Computed values

Compound & Space group & Case & Method & Remark & Result & measured \\
\hline
CrTi3C2N2 & P4mm & neutral N vacancy (next to 4 Cr and 2 Ti), 32-atom cell & r²SCAN & - & density of states within about 0.4 eV of the Fermi level 0.211 states/eV per atom; net spin moment of the cell 0.000 μB; largest spin moment on one atom 2.484 μB & - \\
WB & C2/c, No. 15 & S at the B position, substituted fraction x = 1/14 & HSE06 & - & density of states within about 0.4 eV of the Fermi level 0.292 states/eV per atom & - \\
Fe9Pt2Ni & P4/mmm, No. 123 & neutral Fe-on-Ni antisite defect, 48-atom supercell & SOGGA & - & density of states within about 0.4 eV of the Fermi level 1.180 states/eV per atom; spin polarisation near the Fermi level -27.75 %; net spin moment of the cell 100.4 μB; largest spin moment on one atom 2.663 μB & - \\
Mg5Au6Ga & C2/m, No. 12 & neutral Ga-on-Mg antisite defect (next to 8 Au), 24-atom supercell & PBEsol & doubtful & density of states within about 0.4 eV of the Fermi level 0.328 states/eV per atom & - \\
HfPtCuIn & F-43m & neutral Hf vacancy, 32-atom cell & BEEF-vdW & - & density of states within about 0.4 eV of the Fermi level 0.445 states/eV per atom & - \\
L12 MnPt3 & Pm-3m, No. 221 & - & TM & - & density of states within about 0.4 eV of the Fermi level 0.786 states/eV per atom; spin polarisation near the Fermi level 27.07 %; largest spin moment on one atom 3.834 μB & ordered moment 3.6 μB (for Mn) \\
L12 TaRh3 & - & - & vdW-DF3-opt2 & - & density of states within about 0.4 eV of the Fermi level 0.632 states/eV per atom & - \\
NbFeB4 & P6/mmm, No. 191 & Ru at the Fe position, substituted fraction x = 1/4 & LDA & - & density of states within about 0.4 eV of the Fermi level 0.379 states/eV per atom & - \\
2H-NbSe2 & - & Cr at the Nb position, substituted fraction x = 1/8 & r²SCAN+rVV10 & doubtful: the cells may be in different spin or electronic states, so their differences needn't come from the stated change & density of states within about 0.4 eV of the Fermi level 0.333 states/eV per atom; spin polarisation near the Fermi level -40.47 %; net spin moment of the cell 6.228 μB & - \\
Mo2C & I4/mcm, No. 140 & - & r²SCAN+rVV10 & - & density of states within about 0.4 eV of the Fermi level 0.575 states/eV per atom & - \\
Y3RuAl3Sn2 & P31m & neutral Ru-on-Al antisite, 27-atom cell & r²SCAN+rVV10+SOC & - & density of states within about 0.4 eV of the Fermi level 0.410 states/eV per atom & - \\
Zr2VPt & P4/mmm, No. 123 & neutral vanadium vacancy, 32-atom supercell & r²SCAN+rVV10 & - & density of states within about 0.4 eV of the Fermi level 0.725 states/eV per atom; spin polarisation near the Fermi level -38.01 %; net spin moment of the cell 11.09 μB; largest spin moment on one atom 1.996 μB & - \\